With r2SCAN, we obtain for tetragonal iron diantimonide (I4/mcm) a calculated band gap of 0.0 eV. Experiment gives FeSb2 (orthorhombic marcasite-type, Pnnm) a band gap of 0.03 eV (single crystal, 10 K, infrared reflectivity). Calculations on orthorhombic SrTe₂O₇ (Imma) with r2SCAN yield a calculated band gap of 1.7 eV.